Calculated properties

GGA-PBE gives hexagonal ordered Hf$_{0.5}$Zr$_{0.5}$ in P-6m2 (+2% biaxial strain in the (0001) plane) (remark: without LO-TO splitting) a highest zone-center phonon frequency of 133 cm-1.
GGA-PBEsol gives orthorhombic HfGeO$_{4}$ in Pmn2$_{1}$ (on the lattice of HfTiO4) a hole mass (harmonic mean over directions) of 3.284 m_e.
PBE+D3(BJ) predicts that orthorhombic ordered MoS$_{1.5}$Te$_{0.5}$ in Pmn2$_{1}$ has a hole mass (harmonic mean over directions) of 0.930 m_e, a shear modulus (Hill average) of 42.38 GPa, a Young's modulus (Hill average) of 101.9 GPa and a Poisson's ratio (Hill average) of 0.202.
GGA-PBE predicts that monoclinic NbYO$_{4}$ in P2/c (started as Pc) (remark: doubtful: it includes the strain energy of another functional's geometry) has an energy relative to the P2/c structure of -0.04 meV/atom.
MACE-MPA-0 (machine-learned potential) predicts that trigonal NbTaMoC$_{3}$ in P3m1 (remark: without LO-TO splitting) has a highest zone-center phonon frequency of 596 cm-1.
GGA-PBEsol gives ZrNb3C2N2 in P-3m1 (P-3m1 order with 25% unlike pairs) a formation energy of -1.07 eV/atom.
GGA-PBEsol predicts that orthorhombic Ni$_{3}$Pd$_{3}$FeMn in Pmmm (at 3 GPa) has a density of states within about 0.2 eV of the Fermi level of 0.676 states/eV per atom, a spin polarisation near the Fermi level of -36.52 % and a largest spin moment on one atom of 3.598 μB.
r2SCAN meta-GGA predicts that rhombohedral Cu$_{6}$Pt in R-3m has a volume of 12.3 Å³/atom.
GGA-PBEsol gives Cd2Hg3Se2Te3 in Imm2 (-3% biaxial strain in the (001) plane) a longest distance from Se to its first shell of neighbours of 2.677 Å and a strain normal to the (001) plane of 4.292 %.
LDA+SOC predicts that hexagonal Al$_{2}$B$_{2}$N$_{3}$As in P-6m2 has a hole mass (harmonic mean over directions) of 0.152 m_e.
GGA-PBE predicts that tetragonal GaAlCu$_{2}$S$_{4}$ in I-4 (-1% biaxial strain in the (001) plane) has a hole mass (harmonic mean over directions) of 0.529 m_e, an energy relative to the unstrained cell of 1.118 meV/atom and a mean in-plane stress, positive in tension of -0.962 GPa.
GGA-PBEsol predicts that monoclinic AuIn$_{2}$Sb$_{3}$ in Cm (Imm2 order) has a density of states within about 0.4 eV of the Fermi level of 0.477 states/eV per atom.
MS2 predicts that cubic FeMn in Pm-3m has a net magnetic moment of 1.53 μB/atom.
PBE+D3(BJ) gives trigonal ordered WS$_{0.25}$Se$_{1.75}$ in P3m1 (-1.2% biaxial strain in the (0001) plane) a mean electron effective mass of 0.46 m_e.
DFT-LDA gives Pd3Ni4 in R-3m (spins ferromagnetic) a net magnetic moment of 0.45 μB/atom.
MACE-MPA-0 (machine-learned potential) predicts that tetragonal TiSiC$_{2}$ in P-4m2 has a volume of 11.6 Å³/atom.
r2SCAN meta-GGA gives tetragonal SnCu$_{2}$O$_{4}$ in I-42m a density of 5.966 g/cm³, a mean distance to the nearest neighbour of 1.948 Å, a lattice constant a of 5.350 Å, a lattice constant c of 6.025 Å and a mean distance from the Sn site to its 4 nearest neighbours of 1.990 Å.
GFN1-xTB (tight binding) gives monoclinic ordered Ge$_{0.8}$Sn$_{0.2}$ in C2/m a volume of 25.7 Å³/atom.
As measured, CdS (F-43m) has a = 5.825 Å (cubic, 300 K) and a density of 4.82 g/cm³ (cubic). GGA-PBEsol gives zinc-blende CdS in F-43m a lattice constant a of 5.833 Å, a density of 4.836 g/cm³, a mean distance to the nearest neighbour of 2.526 Å, a shortest distance from Cd to its first shell of neighbours of 2.526 Å and a longest distance from Cd to its first shell of neighbours of 2.526 Å.
PET-OMat-S (machine-learned potential) gives Ga4As3Sb in Pmm2 a formation energy of -0.27 eV/atom.
GGA-PBEsol gives CaZn2P2 in P-3m1 (-0.75% biaxial strain in the (11-20) plane) a mean electron effective mass of 0.32 m_e.
r2SCAN meta-GGA predicts that monoclinic TaPb$_{2}$LaO$_{6}$ in C2/m (+1.2% biaxial strain in the (001) plane) has a mean electron effective mass of 0.37 m_e.
GGA-PBEsol gives monoclinic Cu$_{3}$PS$_{4}$ in Pc a density of states within about 0.4 eV of the Fermi level of 0.479 states/eV per atom and an energy relative to the Pmn21 order of 133.1 meV/atom.
GGA-PBEsol predicts that hexagonal Sn$_{2}$Mn$_{3}$V$_{3}$ in P-6m2 (+1.6% biaxial strain in the (0001) plane) has a volume of 14.3 Å³/atom.
PET-OMat-S (machine-learned potential) gives tetragonal InY$_{2}$N$_{3}$ in I4/mmm a shear modulus (Hill average) of 98.12 GPa, a Young's modulus (Hill average) of 240.8 GPa, an elastic constant C11 of 282.8 GPa, an elastic constant C12 of 53.06 GPa, an elastic constant C13 of 96.23 GPa and an elastic constant C33 of 268.5 GPa.
GGA-PBE gives rhombohedral TiHfMn$_{2}$O$_{6}$ in R3 a mean electron effective mass of 2.20 m_e.
GGA-PBEsol gives Cu4Ti3Al in Im-3m a density of 6.413 g/cm³, a mean distance to the nearest neighbour of 2.614 Å, a lattice constant a of 6.037 Å and a mean distance from the Cu site to its 8 nearest neighbours of 2.614 Å.
PET-OMAD-S+D3(BJ) (machine-learned potential) predicts that monoclinic Si$_{2}$GeN$_{4}$ in P2$_{1}$/m (+2% uniaxial strain along [010], other dimensions held) (remark: without LO-TO splitting) has a highest zone-center phonon frequency of 991 cm-1.
GGA-PBEsol predicts that NbPtNi in Imm2 (on the lattice of VPtNi) has a density of states within about 0.2 eV of the Fermi level of 0.595 states/eV per atom and a mean Fermi velocity of 5.148 10⁵ m/s.
PBE+U gives BaSb2Cr2O8 in R-3 a net magnetic moment of 0.46 μB/atom.
As measured, CdIn2S4 (Fd-3m) has a volume of 22.48 Å³/atom (diffraction). MACE-MPA-0 (machine-learned potential) predicts that CdIn2S4 in I-4 has a volume of 27.0 Å³/atom.
r2SCAN meta-GGA gives an atomically thin sheet of Sb$_{2}$SeTe$_{2}$ (+4.8% biaxial strain in its plane) (remark: without LO-TO splitting) a highest zone-center phonon frequency of 167 cm-1.